Au2Ga (Cmc21): calculated and measured properties

Volume. Calculations give 16.76 Å³/atom with DFT (PBEsol) and 17.19 Å³/atom with r2SCAN meta-GGA. In the lab it is 16.81 Å³/atom (diffraction).